Simulation summary

formula & symmetry & system & theory & remark & EA [eV] & expt. \\
\hline
chalcopyrite AgGaS$_2$ (110) surface & I$\bar{4}$2d, No. 122 & 4.1 Å film & DFT-PBE & - & 3.8 & - \\
tetragonal TlInTe2 & I4/mcm & (101) surface, 10.9 Å film & HSE06@PBE & - & 3.8 & - \\
Li$_2$GeO$_3$ (110) surface & Cmc2$_1$, No. 36 & 4.8 Å film & DFT-PBEsol & - & 2.5 & - \\
Cu$_2$SnS$_3$ (010) surface & Cc, No. 9 & 17.1 Å film & DFT-PBEsol & - & 4.9 & - \\
WSeTe & Pm, No. 6 & two-dimensional crystal, 1 layer & HSE06@PBE & - & 3.3 & - \\
NaBiS2 & Fdd2 & (100) surface, 9.9 Å film & HSE06@PBE & - & 3.8 & - \\
LuTlPI & - & two-dimensional crystal & DFT-HSE06 & doubtful & 3.1 & - \\
B$_2$NP (11$\bar{2}$0) surface & P3m1, No. 156 & 7.2 Å film & HSE06@PBE & - & 3.4 & - \\
Ga$_3$AlAs$_3$Sb (11$\bar{2}$0) surface & P3m1, No. 156 & 10.3 Å film & DFT-PBE & - & 4.0 & - \\
Mo$_2$S$_3$Se & C2/m, No. 12 & two-dimensional crystal, 1 layer & PBE0@PBE & doubtful & 3.1 & - \\
In$_2$CTe (11$\bar{2}$0) surface & R3m, No. 160 & 3.9 Å film & DFT-PBE & - & 3.7 & - \\
Ge$_4$S$_2$SeTe & - & two-dimensional crystal & WC & doubtful & 3.4 & - \\
Ga$_6$PAs$_5$ (010) surface & Cm, No. 8 & 12.1 Å film & DFT-PBE & - & 3.9 & - \\
3R-MoS$_2$ & - & two-dimensional crystal, 4 layers & HSE06@PBE & doubtful & 3.8 & MoS2 (P63/mmc): electron affinity 4 eV \\
orthorhombic CaMnO$_3$ (100) surface & - & 7.9 Å film & DFT-PBEsol & not the ground state & 5.3 & - \\
Mg$_3$P$_2$ (111) surface & Pn$\bar{3}$m, No. 224 & 3.5 Å film & PBE0@PBE & - & 2.4 & - \\
GeSiO4 & P21/c & (001) surface, 9.4 Å film & HSE06@PBE & - & 4.0 & - \\
Mg$_2$AsCl (11$\bar{2}$0) surface & R3m, No. 160 & 8.7 Å film & DFT-HSE06 & - & 4.1 & - \\
CaSrO$_4$ (100) surface & I422, No. 97 & 7.3 Å film & DFT-PBEsol & - & 1.3 & - \\
Pb$_2$ZrTiO$_6$ (010) surface & Amm2, No. 38 & 12.0 Å film & DFT (LDA) & - & 3.1 & - \\
Al$_2$AsSb (11$\bar{2}$0) surface & R3m, No. 160 & 10.4 Å film & WC & - & 4.5 & - \\
α-quartz GeO$_2$ (0001) surface & P3$_2$21, No. 154 & 7.6 Å film & PBE+D3 & - & 5.5 & - \\
α-CsReO$_4$ (001) surface & - & 11.0 Å film & DFT-PBEsol & - & 3.2 & - \\
CdZn$_2$SSe$_2$ (11$\bar{2}$0) surface & P3m1, No. 156 & 10.1 Å film & DFT-PBEsol & - & 4.1 & - \\
gamma-InSe & R3m, No. 160 & two-dimensional crystal, 1 layer & r2SCAN+D3(BJ) & - & 4.3 & InSe (layered, R3m): electron affinity 4.45 eV (few layers) \\
HgZnSSe (11$\bar{2}$0) surface & R3m, No. 160 & 8.3 Å film & DFT (LDA) & - & 4.3 & - \\
CsCl-type KI (110) surface & - & 6.1 Å film & PBE+D4 & - & 2.0 & KI (Fm-3m): electron affinity 1.1 eV \\
tetragonal BiOCl & - & two-dimensional crystal, 1 layer & PBE+D3(BJ) & - & 4.6 & - \\
CuPt-ordered In$_2$PAs (11$\bar{2}$0) surface & - & 8.4 Å film & DFT-PBEsol & - & 4.0 & - \\
Ga$_3$PSb$_2$ (100) surface & I$\bar{4}$m2, No. 119 & 8.5 Å film & PBEsol+D3 & - & 4.3 & - \\
rocksalt PbSe (110) surface & - & 8.6 Å film & PBE+SOC & - & 3.8 & PbSe (Fm-3m): electron affinity 4.2 eV \\
Cd$_2$SSe (11$\bar{2}$0) surface & R3m, No. 160 & 6.3 Å film & DFT-PBE & - & 4.0 & - \\